Simulation summary

r²SCAN+rVV10 gives Co2RuO6 (R-3, No. 148) a bulk modulus of 82 GPa.
r²SCAN+rVV10 gives AlAs (P42/mnm) a volume of 23.8 Å³/atom. In the lab, AlAs (F-43m) shows a volume of 22.67 Å³/atom (diffraction).